Calculated properties

At the r²SCAN level, the (100) facet of PdAsSe [P2₁3] shows a non-dissociative H₂S adsorption energy with the r2SCAN functional of -0.27 eV.

According to r²SCAN, L10 AuCu [P4/mmm] has a shear modulus G of 28 GPa and a Young's modulus of 80 GPa. Experimentally, AuCu (fcc, Fm-3m) has a Young's modulus of 102.97 GPa (polycrystal).

According to r²SCAN, CaO [Cmcm] has a volume of 14.9 Å³ per atom. In the lab, CaO (Fm-3m) shows a volume of 13.95 Å³/atom (298 K, diffraction).

According to r2SCAN+rVV10, HgBi₂O₄ [P1̄] has an E_f of -1.05 eV per atom.

At the r²SCAN level, HfGe₈Si₇ [F4̄3m] shows a net magnetic moment μ of 0.00 μB per atom.

At the HSE06 (on a learned potential's structures, which DFT didn't relax again where its forces were small, with any size correction from that potential's own relaxations, and in HSE06's lattice) level, La2FeGaO6 [R32] (ion: O, by: vacancy, directions: 1) (remark: here with no correction for the supercell's size) shows a HSE06 migration energy for vacancy-mediated O diffusion along the most favorable pathway of 0.33 eV.

At the HSEsol level, Ag15Cd8ZnAlGe7Se32 [P1] shows a computed bandgap energy of 0.70 eV.

At the HSE06 level, Ta₄Ni₅O₁₅ [P3̄] shows a largest atom-resolved magnetic moment of 1.72 Bohr magnetons, a μ_0M_s of 0.00 T and a FM stabilisation energy against the most favourable competing order of -6 meV per magnetic atom.

At the r²SCAN level, Cu₂₈SiO₄ [P4̄3m] shows a volume of 11.9 Å³ per atom.

According to HSE06, CaGe2O5 [P-1] has a computed smallest direct band-gap energy Eg,dir of 4.66 eV.

According to r2SCAN+rVV10, CuGe₁₂Si₁₆P₃ [P1] has an E_f of 0.02 eV per atom.

According to r²SCAN, CaBiO₄CF [C2/m] has a mass density of 5.63 g/cm^3, a formation energy with respect to competing phases of 42 meV per atom and a cohesive energy (E_coh) of 5.25 eV per atom. Experiment gives CaBiO4CF (kettnerite) a density of 5.8 g/cm³.

According to HSE06, Tm2SiO5 [P21/c] (remark: 4f levels left out) has a computed smallest direct band-gap energy Eg,dir of 6.80 eV and a computed Eg (with SOC) of 6.51 eV.

According to LAK, Mg₃Si₆As₈ [R3̄m] has a mass density of 3.37 g/cm^3 and a formation energy with respect to competing phases of 105 meV per atom.

At the r²SCAN level, NaSr₆O₈ [Cm] shows a mass density of 4.54 g/cm^3, a formation energy with respect to competing phases of 48 meV per atom and a cohesive energy (E_coh) of 4.82 eV per atom.

At the r²SCAN level, Ni2IrPd7 [P4/mmm] shows a volume of 14.0 Å³ per atom.

According to r²SCAN, ordered PtSn₀.₅Ge₀.₅ [Pmmn] has a shear modulus G of 48 GPa and a Young's modulus of 131 GPa.

According to r2SCAN+rVV10, GaKTe₂ [I4/mcm] has a weighted surface energy of the Wulff shape of 0.35 J m-2, a percentage of total facet area from the dominant form in the equilibrium morphology of 46 %, a flatness of the Wulff polyhedron of 1, an elongation of the equilibrium morphology of 1.46, an equilibrium crystal shape (ECS) sphericity Ψ of 0.95 and a nanoparticle formation energy (size 5 nm) of -0.752 eV per atom.

According to r²SCAN, Ta₉As₂S₆ [P6̄2m] has a B0 of 117 GPa.

At the r2SCAN+rVV10 level, CdMg₂TeSe₂ [Imm2] shows a shear modulus G of 15 GPa and a Young's modulus of 41 GPa.

At the RPBE level, the (001) facet of Cu₂As [P4/nmm] (slab: large) shows a DFT (RPBE) adsorption energy for H* of 0.31 eV, a CO adsorption energy (RPBE) of -0.58 eV and a difference in adsorption energy (H minus CO) calculated with the RPBE functional of 0.88 eV.

According to HSE06, Al₂ZnSiN₄ [Pmn2₁] has a computed bandgap energy of 5.21 eV.

According to r²SCAN, Pd2CuSb [Fm-3m] has an E_f of -0.28 eV per atom.

According to r²SCAN, ordered WTe₀.₅Se₁.₅ [R3m] has a B0 of 32 GPa.

At the r2SCAN+rVV10 level, InAsO₃ [R3̄] shows a volume of 14.9 Å³ per atom.

According to r2SCAN+U, VAl₃O₆ [P1̄] has a shear modulus G of 132 GPa and a Young's modulus of 337 GPa.

At the r²SCAN level, the (11-22) surface of BaMnO2 [P3121] shows an E_surf of 0.93 J m-2.

At the r²SCAN level, ScSnO2 [R-3m] shows a B0 of 128 GPa.

According to rev-vdW-DF2, ScSe₃ [Cmcm] has an E_f of -1.06 eV per atom.

According to r2SCAN, from the Fermi surface, RuTaSi [Pnma] has a ⟨ħω_p⟩ of 3.15 eV.

At the r²SCAN level, Sc3Ti4WN8 [R-3m] shows a net magnetic moment μ of 0.00 μB per atom.

At the r²SCAN level, Rh₄Mg₈Sr₃ [Fm3̄m] shows a mass density of 4.53 g/cm^3, a formation energy with respect to competing phases of 70 meV per atom, a cohesive energy (E_coh) of 3.00 eV per atom and a D(EF) of 0.37 per eV per atom.